According to r²SCAN, orthorhombic Au2Ag3NiIn2 in Amm2, No. 38 (on the lattice of Au2Cu3NiIn2) has an average distance from each atom to its closest neighbor of 2.730 Å and an Ag-site bond length averaged over the 12 nearest neighbours of 2.787 Å.
At the r²SCAN level, cubic ordered NiSi0.5Ge0.5 in Fm-3m, No. 225 (at 4 GPa) (remark: without LO-TO splitting) shows a highest phonon wavenumber at q = 0 (without LO–TO splitting) of 240 1/cm.
At the HSE level, hexagonal TaCo3 in P6_3/mmc, No. 194 shows a V/N of 11.5 Å³ per atom. In experiments on TaCo3 (Pm-3m), the volume is 12.36 Å³/atom (diffraction).
At the r²SCAN level, ilmenite-type calcium metastannate (+1.5% shear strain between [1-100] and [11-20]) shows an average distance from each atom to its closest neighbor of 2.106 Å, a shortest O–neighbor distance in the first coordination shell of 2.056 Å and a first-shell O bond distance (max.) of 2.470 Å.
According to r²SCAN, trigonal In4Ga2N3As3 in P3m1, No. 156 (+0.75% biaxial strain in the (0001) plane) has an out-of-plane strain normal to (0001) of -0.463 %.
At the GFN1-xTB (tight binding) level, W2Mo2SSe7 in P3m1 (+0.5% biaxial strain in the (0001) plane) (remark: doubtful: it relaxed to a cell whose proportions differ from the given one's by over 8%) shows an electron band mass of 0.96 mₑ.
At the BEEF-vdW level, tetragonal NiLi8 in I4/mmm, No. 139 shows an electronic density of states near the Fermi level (within about 0.2 eV) of 0.453 states/eV per atom.
According to MACE-MPA-0 (machine-learned potential), Ga2BiSbO8 in Immm has a ΔEf of -1.56 eV per atom.